MoO₆Sn₂ (#136)
functional: r²SCAN+U
remark: has imaginary modes; without LO-TO splitting
highest zone-center phonon frequency: 764 cm-1

CsO₁₂P₃Th₂ (#15)
functional: r²SCAN
remark: without LO-TO splitting
highest zone-center phonon frequency: 1138 cm-1

Ga₂MgTe₄ (#82)
functional: r²SCAN+rVV10
remark: without LO-TO splitting
highest zone-center phonon frequency: 260 cm-1

Ba₂CrS₄ (#62)
functional: r²SCAN+rVV10
remark: without LO-TO splitting
highest zone-center phonon frequency: 480 cm-1

beta-SDU
functional: r²SCAN
remark: has imaginary modes; without LO-TO splitting
highest zone-center phonon frequency: 823 cm-1

B₂BaLaO₆ (#15)
functional: r²SCAN
remark: without LO-TO splitting
highest zone-center phonon frequency: 1244 cm-1

Ca₃O₄Zn (#65)
functional: r²SCAN
remark: has imaginary modes; without LO-TO splitting
highest zone-center phonon frequency: 527 cm-1

LaYTi2O6 (Pmc21)
functional: r²SCAN+U
remark: without LO-TO splitting
highest zone-center phonon frequency: 650 cm-1

AgAs₂Ga₃Se₂ (#115)
functional: r²SCAN
remark: without LO-TO splitting
highest zone-center phonon frequency: 278 cm-1

KScTeSe (R3m)
functional: r²SCAN+rVV10
remark: without LO-TO splitting
highest zone-center phonon frequency: 263 cm-1

Bi₂SSe₂ (#166)
functional: r²SCAN+rVV10
remark: without LO-TO splitting
highest zone-center phonon frequency: 224 cm-1

ZrS₂ (zirconium(IV) sulfide) (#166)
functional: r²SCAN+rVV10
remark: without LO-TO splitting
highest zone-center phonon frequency: 353 cm-1
expt.: ZrS2 (1T trigonal (phase I), P-3m1): highest zone-centre phonon 332.7 cm⁻¹ (powder, Raman scattering)

Co₅Ga₄Mn (#123)
functional: r²SCAN
remark: without LO-TO splitting
highest zone-center phonon frequency: 300 cm-1

Ag₃KSe₂ (#12)
functional: r²SCAN
remark: without LO-TO splitting
highest zone-center phonon frequency: 170 cm-1

CsSb2S4 (P-1)
functional: r²SCAN+rVV10
remark: without LO-TO splitting
highest zone-center phonon frequency: 477 cm-1

AgPdO(PO4) (P-1)
functional: r²SCAN
remark: without LO-TO splitting
highest zone-center phonon frequency: 1005 cm-1

ZnC₂O₄N₄H₆ (zinc hydrazinecarboxylate) (#7)
functional: r²SCAN+rVV10
remark: without LO-TO splitting
highest zone-center phonon frequency: 3479 cm-1

alpha-cristobalite-type beryllium fluoride
functional: r²SCAN
remark: without LO-TO splitting
highest zone-center phonon frequency: 904 cm-1

AsGa₄P₃ (#215)
functional: r²SCAN
remark: without LO-TO splitting
highest zone-center phonon frequency: 358 cm-1

GaRhTh (#189)
functional: r²SCAN
remark: without LO-TO splitting
highest zone-center phonon frequency: 209 cm-1

Ba2NiMnClF7 (P21/m)
functional: r²SCAN+U
remark: has imaginary modes; without LO-TO splitting
highest zone-center phonon frequency: 500 cm-1

Se₂Sr (#140)
functional: r²SCAN+rVV10
remark: without LO-TO splitting
highest zone-center phonon frequency: 269 cm-1

ABW-type LiZnAsO₄·H₂O
functional: r²SCAN
remark: without LO-TO splitting
highest zone-center phonon frequency: 3698 cm-1

Ba(O2)2 (P21/c)
functional: r²SCAN
remark: without LO-TO splitting
highest zone-center phonon frequency: 1235 cm-1